r²SCAN+rVV10 with HSE06 band edges gives a rhombohedral BiI3 (0001)/hexagonal MgTe (10-10) stack (remark: this method missed its lab check) a conduction band step from MgTe to BiI3 of -2.63 eV. r2SCAN predicts that Ga3PtSr2 (Fmmm, No. 69) has a visible light transmittance of a 10 nm film of 43 %. r²SCAN+rVV10 with HSE06 band edges gives a rhombohedral TlBiS2 (01-12)/tetragonal ThOSe (001) stack (remark: this method missed its lab check) a conduction band step from ThOSe to TlBiS2 of -0.35 eV. r2SCAN predicts that AuTa5W4 (P4/mmm, No. 123) has a principal EFG component Vzz at the Au site of -10.4 ×10²¹ V/m², an EFG asymmetry parameter η at the Au site of 0.00, an Au quadrupolar coupling magnitude of 138 MHz and a highest Au NQR frequency of 69.0 MHz. r²SCAN with spin–orbit coupling gives holes in AlC3Y3 (Pmma, No. 51) (remark: The undoped crystal's own electrons and holes change the coefficient by 10 μV/K or more up to 10²¹ per cm³ at 300 K, up to 10²¹ at 600 K and up to 10²¹ at 900 K, and the second set's often at heavier doping and lower temperature too. Those values, of which some even have their sign reversed, hang on the overlap, and on giving electrons and holes the same relaxation time. r2SCAN can close a real gap. HSE06 gives these bands no gap) a thermoelectric power at 600 K and a carrier density of 1e+18 cm⁻³ of 0 uV/K and a thermoelectric power at 600 K and a carrier density of 1e+19 cm⁻³ of 0 uV/K. r2SCAN gives Se9V2 (C2/c, No. 15) a mean spins by Hirshfeld partitioning (V) of 1.06 μB. r²SCAN with HSE06 band edges predicts that a niobium atom occupying a titanium lattice site (NbTi) in Al4O8Ti (C2/m, No. 12) (in the growth that favours it most) (remark: further charges may be stable) has an energy of defect formation with the Fermi level at the gap centre of -1.03 eV. r2SCAN predicts that Ba3InSr4 (P4/mmm, No. 123) has a principal EFG component Vzz at the In site of -5.77 ×10²¹ V/m², an EFG asymmetry parameter η at the In site of 0.00, an In quadrupolar coupling magnitude of 108 MHz and a highest In NQR frequency of 18.0 MHz. r²SCAN+rVV10 predicts that the 197Au Mössbauer spectrum of AuSe5Y7 (Cmcm, No. 63) has a nuclear quadrupole splitting of Au of -1.99 mm/s, a principal EFG component Vzz at the Au site of -17.4 ×10²¹ V/m² and an EFG asymmetry parameter η at the Au site of 0.69. r²SCAN+rVV10 with HSE06 band edges gives a hexagonal CuS (0001) contact on rhombohedral AlF3 (10-11) (remark: this method failed a lab check: a barrier's change between two metals on one substrate) an electron barrier height of 2.35 eV and a hole barrier height of 8.39 eV. r²SCAN with HSE06 band edges predicts that a magnesium antisite on the barium site (MgBa) in Ba4MgN6Si2 (Fddd, No. 70) (site 16g at 0.12 0.12 0.29, in the growth that favours it most) (remark: further charges may be stable) has a formation energy E_f of the defect with charge 0 for a Fermi level at the top of the valence band of 1.15 eV. r²SCAN with spin–orbit coupling predicts that Cr2N6Y3 (C2/m, No. 12) has a magnetocrystalline anisotropy coefficient of 0.13 MJ/m³ and a MAE of 0.054 meV per magnetic atom. r2SCAN gives Na2HgCdF6 (P21/c) a Hg quadrupolar coupling magnitude of 149 MHz and a highest Hg NQR frequency of 82.7 MHz. r²SCAN shifted to the HSE06 gap predicts that Ir2O6Ra (P-31m, No. 162) has a 589 nm absorption coefficient due to k-conserving transitions of 49 per μm. r²SCAN with spin–orbit coupling gives NaGdPo2 (R-3m) a magnetocrystalline anisotropy coefficient of 0.56 MJ/m³ and a MAE of 0.48 meV per magnetic atom. r2SCAN gives ClMoO4Sm (C2/m, No. 12) a √⟨u_a²⟩ of Sm at 298 K of 0.084 Å, an rms displacement of Sm along the b axis at 298 K of 0.089 Å, a root-mean-square displacement of samarium along the c axis at 298 K of 0.082 Å, a √⟨u_a²⟩ of Mo at 298 K of 0.081 Å, an rms displacement of Mo along the b axis at 298 K of 0.098 Å and a root-mean-square displacement of molybdenum along the c axis at 298 K of 0.076 Å. HSE06 with spin–orbit coupling gives CB electrons in lithium rubidium molybdate (Cc, No. 9) (remark: The electrons are so heavy that they may hop rather than move in bands, which the calculation assumes) a maximum PF/τ at 300 K of 9.7 ×10¹⁰ W/(m K² s), a maximum PF/τ at 600 K of 9.2 ×10¹⁰ W/(m K² s) and a maximum PF/τ at 900 K of 8.0 ×10¹⁰ W/(m K² s). r²SCAN+rVV10 predicts that P4/nmm LaCuOS(001) on Pmc21 AlInN2(100) [wurtzite (11-20)] has an interfacial dipole of 0.60 eV. r²SCAN+U predicts that EuMgSi (Pnma, No. 62) has a Curie–Weiss θ of 3.4 K. As measured, it has a Curie-Weiss temperature of 14.5 K (by magnetic susceptibility, on a polycrystal). r2SCAN predicts that F3Ga2O9P3 (P6_3/m, No. 176) (at 300 K) has a lattice thermal conductivity κL of an individual 100 nm crystallite along the c axis of 2.6 W/(m·K). r2SCAN gives AuCu2Rh (P4/mmm, No. 123) a principal EFG component Vzz at the Au site of 6.49 ×10²¹ V/m², an EFG asymmetry parameter η at the Au site of 0.00, an Au quadrupolar coupling magnitude of 85.9 MHz and a highest Au NQR frequency of 42.9 MHz. r²SCAN+rVV10 predicts that Hg2PuRb2Te4 (C2/m, No. 12) has a Hg quadrupolar coupling magnitude of 107 MHz and a highest Hg NQR frequency of 57.4 MHz. r2SCAN predicts that AgAuCuPd (P4mm, No. 99) has a principal EFG component Vzz at the Au site of 3.44 ×10²¹ V/m² and an EFG asymmetry parameter η at the Au site of 0.00. r²SCAN+rVV10 gives LiOH·H2O (C2/m, No. 12) (at 300 K) a median lifetime of heat-carrying phonons of 3.1 ps.